DFT results

CoCu4S7Sn2 (C2) by r²SCAN+rVV10 (remark: not the ground state) => magnetic moment per atom 0.21 Bohr magnetons per atom
Mg4IrZn (I4/m) by r²SCAN+rVV10 => density of states within about 0.4 eV of the Fermi energy 0.402 states/eV per atom
Y9In3N2 (P-3m1), Sn substituting for In (site 2 of 2), 1 in 6 by GGA-PBEsol => substitution energy -0.47 eV
IrRh5Ti2 (I4/mmm) by optPBE-vdW => density of states within about 0.4 eV of the Fermi energy 0.910 states/eV per atom, ΔE_mix vs. Pm-3m TiIr3 and Pm-3m TiRh3 -3.407 meV atom⁻¹
alpha-C2SiTi3, Si-site Sb (Sb_Si), 1 out of 8 by r²SCAN => density of states within about 0.4 eV of the Fermi energy 0.305 states/eV per atom
AgAs6AuCa4Cu8 (I-42m) by r²SCAN => crystal density 6.673 g/cm^3, mean distance to the closest neighbouring atom 2.560 Å, unit cell dimension a 5.834 Å, c-axis lattice parameter 20.81 Å, avg. distance from Ag to its 4 NNs 2.538 Å, avg. distance from Au to its 4 NNs 2.536 Å
Y3GaSi3 (Imm2), (010) surface, 10.4 Å film by r²SCAN => electron work function 3.86 eV
CoSiSr(100) (P4/nmm), d_slab = 3.9 Å by HSE06 (remark: doubtful: it includes the strain energy of another functional's geometry) => surface energy per unit area 1.16 J m⁻²
AsBiTe2Y4 (P2/m), neutral vacant As site (Va_As), 32-atom supercell, referenced to the pure elements by PET-OMat-S (machine-learned potential) => E_form 4.15 eV
Cs2I4InRb (P2/m), neutral Cs-on-Rb antisite (Cs_Rb), 32-atom supercell, referenced to the pure elements by HSE06 (remark: doubtful: it includes the strain energy of another functional's geometry) => E_form -0.04 eV
Fe4NiPd2Pt2, thin (100)-oriented layer, approximately 11 Å thick, indexed in the ordered unit cell, with Ag on the outermost Pd sites by HSE06 (remark: doubtful) => density of states within about 0.2 eV of the Fermi energy 0.286 states/eV per atom, spin polarization ratio near the Fermi energy -25.75 %
MoRh2Zn(110) (P4/mmm), d_slab = 5.9 Å by PET-OMAD-S (machine-learned potential) => surface energy per unit area 2.44 J m⁻²
InLaMg2Si(100) (I4mm), d_slab = 6.6 Å by r²SCAN => electron work function 3.69 eV
NNi6Zn2, thin (111)-oriented layer, approximately 12 Å thick, indexed in the ordered unit cell, with Co on the outermost Ni sites by GGA-PBEsol => electron work function 5.34 eV
ordered In2.5Al0.5N2P (P3m1) by r²SCAN => formation energy -0.16 eV atom⁻¹
MoPd2Si3(010) (Pmc21), d_slab = 18.3 Å by r²SCAN => mean distance to the closest neighbouring atom 2.435 Å, slab thickness between the outermost nuclei 16.98 Å, shortest interatomic contact 2.374 Å
Mn5NbV4(101) (P4/mmm), d_slab = 11.3 Å by GGA-PBEsol => surface energy per unit area 3.58 J m⁻²
Mo3W4(110) (C2/m), d_slab = 8.6 Å by r²SCAN => electron work function 4.54 eV
MoRhTi3W (I4/mmm) by SG4 => mean atomic volume 15.1 Å³/atom
TiS2, Zr substituting for Ti in a sheet, 1 in 12 by rev-vdW-DF2 (remark: doubtful) => electron work function 5.89 eV
TiAu2Cu (P4/mmm), (110) surface, 8.4 Å film by LDA => density of states within about 0.2 eV of the Fermi energy 0.900 states/eV per atom, spin polarization ratio near the Fermi energy 3.22 %, largest local magnetic moment (spin contribution) 0.572 μ_B
PrRuSi (P4/nmm) by GGA-PBEsol => unit cell dimension a 4.164 Å, c-axis lattice parameter 6.709 Å; vs experimental value: a = 4.192, c = 6.88 Å (diffraction)
SrAgBi (P63mc), (11-20) surface, 7.3 Å film by MACE-MPA-0 (machine-learned potential) => surface energy per unit area 0.53 J m⁻²
CoPt3, thin (111)-oriented layer, ~11 Å thick, outermost Co replaced by Zn by r²SCAN => electron work function 5.19 eV